Computed values

* HfPd7 (Fm-3m), at 3 GPa: LAK volume 16.2 Å³/atom
* AlIrBa2 (R3m): rev-vdW-DF2 volume 36.2 Å³/atom
* Cu3VSe2Te2 (R3m): r2SCAN volume 23.7 Å³/atom
* Sn6AuCu (R-3): SevenNet-l3i5 (machine-learned potential) volume 25.4 Å³/atom
* La4NbSe2S (Fmmm): PBEsol volume 26.8 Å³/atom
* Ni6PtPd3 (Cm), ordered, space group Cm, 36% unlike pairs: EAM (force field) volume 12.5 Å³/atom
* BeNa2GeP2 (P3m1): LDA volume 18.7 Å³/atom
* OsBaGeO6 (P312): PBEsol volume 14.4 Å³/atom
* Ca6AlSnO2 (Fm-3m), +3% biaxial strain in the (001) plane: SOGGA volume 22.4 Å³/atom
* Al3Cu8CoTi4 (P4/mmm), under 8 GPa pressure: EAM (force field) volume 13.2 Å³/atom
* BaBiSe2F (P4/nmm): HSE06 volume 27.2 Å³/atom
* Hf3Sc2In3 (Immm): PBEsol volume 21.3 Å³/atom
* SnCuRuSc (F-43m): LAK volume 17.0 Å³/atom
* CsTaCl3 (P63/mmc): r2SCAN (remark: doubtful: the cells may be in different spin or electronic states, so their differences needn't come from the stated change) volume 27.7 Å³/atom
* Mg6S2SeTe3 (P3m1): PBEsol volume 28.2 Å³/atom
* C16H4Br4N4 (P-1): r2SCAN+D3(BJ)-ATM volume 13.6 Å³/atom
* Sn2GeO3 (C2/c): PBEsol volume 15.4 Å³/atom
* TaLaP2 (R-3m): r2SCAN volume 20.5 Å³/atom
* CuNb (P4/mmm): r2SCAN volume 14.8 Å³/atom
* Ni3Co5Pt2 (P3m1), under 5 GPa pressure: EAM (force field) volume 11.4 Å³/atom
* Pb3In2Mg3 (Immm): r2SCAN volume 25.7 Å³/atom
* CrV2TiN4 (Cmmm): PBEsol (remark: doubtful) volume 8.7 Å³/atom
* ZrTi2SnS8 (P3m1): rVV10 volume 21.8 Å³/atom
* SrSnSe3 (Pm-3m): LAK volume 30.3 Å³/atom
* LiNbO3-type SnZnO3 (R3c), (11-20) plane strained biaxially by +0.75%: PET-OMat-S (machine-learned potential) volume 11.9 Å³/atom
* WO3 (R-3c): r2SCAN volume 13.1 Å³/atom; vs measured: WO3 (P21/c): volume = 13.22 Å³/atom (diffraction)
* Hf4ZrS8Te2 (C2/m), at 2 GPa: r2SCAN+D3(BJ) volume 23.0 Å³/atom
* ordered Hf0.5Ti2.5C2 (P3m1), under 8 GPa pressure: PBEsol volume 11.9 Å³/atom
* Ti2ZrBaO7 (C2): r2SCAN volume 15.3 Å³/atom
* AgAuZr2 (Pmma): PET-OMAD-S (machine-learned potential) volume 19.3 Å³/atom
* PdGe4 (Ccce): MACE-MPA-0 (machine-learned potential) (remark: doubtful: it relaxed to a cell whose proportions differ from the given one's by over 8%) volume 18.3 Å³/atom
* Mg2K3F7 (I4/mmm), (001) plane strained biaxially by -3%: r2SCAN volume 13.2 Å³/atom